Computed values

beta-NaFeO2-type MgSiN$_2$, ε_[010] = +2.4%, uniaxial by DFT (PBEsol) (remark: without LO-TO splitting) → highest phonon wavenumber at q = 0 (without LO–TO splitting) 942 cm⁻¹; vs observed: unstrained MgSiN2 (wurtzite-derived orthorhombic, Pna21): highest zone-centre phonon 1026 cm⁻¹ (powder, Raman)
Ti2NbN3 [P-3m1] by PET-OMat-S (machine-learned potential) (remark: without LO-TO splitting) → highest phonon wavenumber at q = 0 (without LO–TO splitting) 567 cm⁻¹
Hf1 O6 Sn1 Sr1 Zr1 [R3m, rhombohedral] by DFT (PBE) (remark: without LO-TO splitting) → highest phonon wavenumber at q = 0 (without LO–TO splitting) 800 cm⁻¹
Pt3Au [Pm-3m] by DFT (r2SCAN) (remark: without LO-TO splitting) → highest phonon wavenumber at q = 0 (without LO–TO splitting) 180 cm⁻¹
SnSi2C3 [P3m1], -2% biaxial strain in the (0001) plane by PET-OMAD-S (machine-learned potential) (remark: without LO-TO splitting) → highest phonon wavenumber at q = 0 (without LO–TO splitting) 921 cm⁻¹
SiSn [P-3m1] by GFN1-xTB (tight binding) (remark: without LO-TO splitting) → highest phonon wavenumber at q = 0 (without LO–TO splitting) 411 cm⁻¹
Al1 In1 P2 [P$\bar{4}$m2, tetragonal], ε_[110] = +0.5%, uniaxial by DFT (PBE) (remark: without LO-TO splitting) → highest phonon wavenumber at q = 0 (without LO–TO splitting) 400 cm⁻¹
cubic ReO$_3$ by PET-MAD-S 1.6 (machine-learned potential) (remark: without LO-TO splitting) → highest phonon wavenumber at q = 0 (without LO–TO splitting) 703 cm⁻¹